Simulation summary

Q: What does GGA-PBE give for Pb3WO6 [P21]?
A: The formation energy is -1.55 eV per atom.

Task: estimate the r2SCAN+rVV10 result for BaSiO2Cl2 [P6_3/mmc].
Answer: magnetic moment 0.00 μB per atom

Task: estimate the r²SCAN result for BaIr2Zn2B [P4/mmm].
Answer: formation energy -0.46 eV per atom

Task: estimate the GGA-PBE result for PrSiB3 [P4/mbm] (remark: 4f levels left out).
Answer: computed band gap 0.00 eV

Q: What does r2SCAN+U give for Na2MgGaF6 [R-3]?
A: The magnetic moment is 0.00 μB per atom.

Q: What does HSE give for KTeO3 [Ima2]?
A: The computed band gap is 2.66 eV.

Q: What does GGA-PBE give for BeB2 [R-3m]?
A: The formation energy is 0.06 eV per atom.
When BeB2 (phase not stated) is measured, the formation enthalpy is -15.5 kcal/mol (298 K).

Q: What does r²SCAN give for Na3ScIr2O9 [C2/c]?
A: The magnetic moment is 0.00 μB per atom.

Task: estimate the r2SCAN+D4 result for C2PN3Cl4 [Cmcm].
Answer: magnetic moment 0.00 μB per atom

Task: estimate the r2SCAN+rVV10 result for NaLiBe2F6 [C2/c].
Answer: computed band gap 8.82 eV

Q: What does GGA-PBE give for vacancy-ordered double perovskite Rb2MnCl6 [Fm-3m]?
A: The volume is 29.0 Å³ per atom.
Measurements on Rb2MnCl6 (Fm-3m) find a volume of 26.45 Å³/atom (diffraction).

Task: estimate the HSE result for Tl4OF2 [I-42d].
Answer: computed band gap 1.80 eV

Task: estimate the DD-r2SCANH with spin-orbit coupling result for Zn4TeS3 [I-42m].
Answer: excess of the least direct gap over the band gap by DD-r2SCANH 0.00 eV

Q: What does r²SCAN give for SmGa [Cmcm] (remark: 4f moments left out)?
A: The magnetic moment is 0.14 μB per atom.

Task: estimate the r²SCAN result for ZnCl2 [Pa-3].
Answer: density 3.95 g/cm³, energy above competing phases 191 meV/atom and cohesive energy 2.55 eV/atom
Experiment gives ZnCl2 (phase not stated) a cohesive energy of 188.6 kcal/mol (298 K, atomization enthalpy). Experiment gives ZnCl2 (α, I-42d) a density of 2.91 g/cm³.

Task: estimate the r²SCAN result for CeNi4Hg [F-43m].
Answer: volume 14.4 Å³ per atom